Computed values

* AuPd2In [I4/mmm]: HSE computed bandgap energy 0.0 eV
* Hg3Zn2Se2Te3 [R3m]: PBE0 computed bandgap energy 0.6 eV
* Li1 O3 Ta1 [Pm-3m, No. 221]: PBEsol0 computed bandgap energy 4.4 eV; vs measured: Li1 O3 Ta1 (R3c): band gap 4.7 eV
* Al4NPAs2 [P-4m2]: HSE computed bandgap energy 1.5 eV
* alpha-cristobalite-like CO₂: HSE computed bandgap energy 9.0 eV
* Sb1 Se3 Si1 [R-3, No. 148]: r²SCAN computed bandgap energy 0.8 eV
* MoSbAs [Cmc21]: vdW-DF3-opt2 computed bandgap energy 0.0 eV
* Cd1 Hf1 O3 [Cmcm, No. 63]: HSE computed bandgap energy 4.2 eV
* Ge2 Pb1 Si5 [R3m, No. 160]: GGA-PBEsol computed bandgap energy 0.0 eV
* Fe1 Si1 [Pm-3m, No. 221]: HSE12 computed bandgap energy 0.0 eV; vs measured: Fe1 Si1 (P213): band gap 0.06 eV (electrical transport)
* As2 Cr3 O2 Sr2 [I-4m2, No. 119], -1% biaxial strain in the (001) plane: HSE computed bandgap energy 0.0 eV
* fergusonite LaNbO4 [C2/c], +2% biaxial strain in the (010) plane: HSE computed bandgap energy 5.3 eV; vs measured: LaNbO4 (C2/c): optical gap 4.35 eV (from a fit that allows for excitons, at an unstated temperature, by diffuse reflectance, on a powder)
* WCoGe [P63mc]: HSE12s+SOC computed bandgap energy 0.0 eV
* Al2 In2 N3 Sb1 [Pm, No. 6], +3% biaxial strain in the (100) plane: r²SCAN computed bandgap energy 0.0 eV
* Co1 Ge1 Ir1 Ti1 [I-4m2, No. 119], -1% uniaxial strain along [001]: HSE computed bandgap energy 0.0 eV
* DyWO4 [Cmmm]: HSE (remark: doubtful) computed bandgap energy 1.8 eV
* WRuAg2 [Cmcm]: sX-LDA computed bandgap energy 0.0 eV
* Al2 As1 In2 N3 [Pm, No. 6]: HSE12s computed bandgap energy 0.0 eV
* B1 Ga2 In1 P4 [Cm, No. 8]: r2SCAN+D3(BJ)-ATM+SOC computed bandgap energy 0.9 eV
* 3R-AgInO₂, +1.6% biaxial strain in the (11-20) plane: GGA-PBEsol (remark: doubtful: the gap is so narrow that the bands may be crossed or inverted) computed bandgap energy 0.1 eV; vs measured: unstrained AgInO2 (R-3m): band gap 2.0 eV
* rutile GeO₂: LDA computed bandgap energy 1.9 eV; vs measured: band gap 4.68 eV (rutile, 10 K, optical absorption)
* LiNbO3-type ZnSnO₃ [R3c, No. 161], +4.5% uniaxial strain along [1-100]: DD-r2SCANH computed bandgap energy 3.9 eV; vs measured: unstrained ZnSnO3 (R3c): band gap 3.4 eV
* Br1 I1 Pb1 [R-3m, No. 166], +2% biaxial strain in the (0001) plane: HSE06+D3 computed bandgap energy 2.9 eV
* Ta3Ag [Pm-3n]: r²SCAN computed bandgap energy 0.0 eV